Simulation summary

Sr4Bi2O (I4/mmm) by PBE -> stiffness matrix element C33 65.48 GPa, stiffness matrix element C44 21.14 GPa, Voigt-Reuss-Hill Poisson ratio ν$_{VRH}$ 0.229, longitudinal sound velocity v$_l$ (polycrystalline) 3.522 km/s, transverse acoustic velocity v$_T$ in polycrystalline form 2.088 km/s, θ$_D$ from the mean sound velocity 216.2 K
Al2 As1 P1 (P3m1, No. 156) by LDA -> stiffness matrix element C33 159.5 GPa, stiffness matrix element C44 38.77 GPa, Voigt-Reuss-Hill Poisson ratio ν$_{VRH}$ 0.273, hardness (Vickers, empirical estimate) 6.663 GPa, longitudinal sound velocity v$_l$ (polycrystalline) 6.710 km/s, transverse acoustic velocity v$_T$ in polycrystalline form 3.750 km/s
O6 Re1 W1 (P4/mmm, No. 123) by revPBE -> stiffness matrix element C33 622.7 GPa, stiffness matrix element C44 65.45 GPa, Voigt-Reuss-Hill Poisson ratio ν$_{VRH}$ 0.278, longitudinal sound velocity v$_l$ (polycrystalline) 7.649 km/s, transverse acoustic velocity v$_T$ in polycrystalline form 4.243 km/s, θ$_D$ from the mean sound velocity 586.0 K
In1 N3 Sc2 (P$\bar{3}$m1, No. 164) by PBE -> stiffness matrix element C33 364.6 GPa, stiffness matrix element C44 92.05 GPa, Voigt-Reuss-Hill Poisson ratio ν$_{VRH}$ 0.244, longitudinal sound velocity v$_l$ (polycrystalline) 7.727 km/s, transverse acoustic velocity v$_T$ in polycrystalline form 4.494 km/s, θ$_D$ from the mean sound velocity 647.7 K
Al1 Cu2 Ga1 O4 (P$\bar{3}$m1, No. 164) by PBEsol -> stiffness matrix element C33 538.9 GPa, stiffness matrix element C44 33.50 GPa, Voigt-Reuss-Hill Poisson ratio ν$_{VRH}$ 0.321, longitudinal sound velocity v$_l$ (polycrystalline) 6.845 km/s, transverse acoustic velocity v$_T$ in polycrystalline form 3.513 km/s, θ$_D$ from the mean sound velocity 536.1 K
β-Si$_3$N$_4$, P63/m symmetry prior to optimization by vdW-DF -> stiffness matrix element C33 513.6 GPa, stiffness matrix element C44 103.9 GPa; vs experiment: C33 = 574 GPa (single crystal, Brillouin scattering), C44 = 108 GPa (single crystal, Brillouin scattering)
Cd1 Te6 Zn5 (P3m1, No. 156) by LDA -> stiffness matrix element C33 106.0 GPa, stiffness matrix element C44 18.80 GPa
Be3ZnO4 (I-42m) by PBE -> stiffness matrix element C33 255.6 GPa, stiffness matrix element C44 143.5 GPa, Voigt-Reuss-Hill Poisson ratio ν$_{VRH}$ 0.258, longitudinal sound velocity v$_l$ (polycrystalline) 9.053 km/s, transverse acoustic velocity v$_T$ in polycrystalline form 5.170 km/s, θ$_D$ from the mean sound velocity 850.2 K
Mg1 N2 Si1 (P3m1, No. 156) by PBEsol -> stiffness matrix element C33 324.0 GPa, stiffness matrix element C44 57.98 GPa
Ag2ZnSiSe4 (I-4) by r2SCAN -> stiffness matrix element C33 66.16 GPa, stiffness matrix element C44 17.85 GPa, Voigt-Reuss-Hill Poisson ratio ν$_{VRH}$ 0.373, longitudinal sound velocity v$_l$ (polycrystalline) 3.837 km/s, transverse acoustic velocity v$_T$ in polycrystalline form 1.725 km/s, θ$_D$ from the mean sound velocity 200.4 K
Al1 O3 Y1 (R32, No. 155) by PBEsol -> stiffness matrix element C33 229.9 GPa, stiffness matrix element C44 75.82 GPa, Voigt-Reuss-Hill Poisson ratio ν$_{VRH}$ 0.312, longitudinal sound velocity v$_l$ (polycrystalline) 7.724 km/s, transverse acoustic velocity v$_T$ in polycrystalline form 4.038 km/s, θ$_D$ from the mean sound velocity 599.1 K; vs experiment: Al1 O3 Y1 (Pnma): longitudinal speed of sound = 8.13 km/s (at room temperature, from the elastic moduli and density); Al1 O3 Y1 (perovskite structure, Pnma): transverse speed of sound = 4.57 km/s (polycrystal)
hexagonal Na$_3$Sb by LDA -> stiffness matrix element C33 54.90 GPa, stiffness matrix element C44 9.27 GPa, Voigt-Reuss-Hill Poisson ratio ν$_{VRH}$ 0.243, longitudinal sound velocity v$_l$ (polycrystalline) 3.801 km/s, transverse acoustic velocity v$_T$ in polycrystalline form 2.215 km/s, θ$_D$ from the mean sound velocity 242.6 K
B1 N1 (P$\bar{6}$m2, No. 187) by rev-vdW-DF2 -> stiffness matrix element C33 36.20 GPa, stiffness matrix element C44 6.19 GPa
CdZn2Te3 (P3m1) by PBEsol -> stiffness matrix element C33 86.67 GPa, stiffness matrix element C44 17.05 GPa, Voigt-Reuss-Hill Poisson ratio ν$_{VRH}$ 0.319, longitudinal sound velocity v$_l$ (polycrystalline) 3.565 km/s, transverse acoustic velocity v$_T$ in polycrystalline form 1.840 km/s, θ$_D$ from the mean sound velocity 197.4 K
Ca1 O6 Sn2 Sr1 (P4/mmm, No. 123) by r2SCAN -> stiffness matrix element C33 330.7 GPa, stiffness matrix element C44 82.26 GPa, Voigt-Reuss-Hill Poisson ratio ν$_{VRH}$ 0.260, longitudinal sound velocity v$_l$ (polycrystalline) 7.162 km/s, transverse acoustic velocity v$_T$ in polycrystalline form 4.080 km/s, θ$_D$ from the mean sound velocity 571.7 K
HfSi4C5 (P3m1) by GFN1-xTB (tight binding) -> stiffness matrix element C33 343.4 GPa, stiffness matrix element C44 6.74 GPa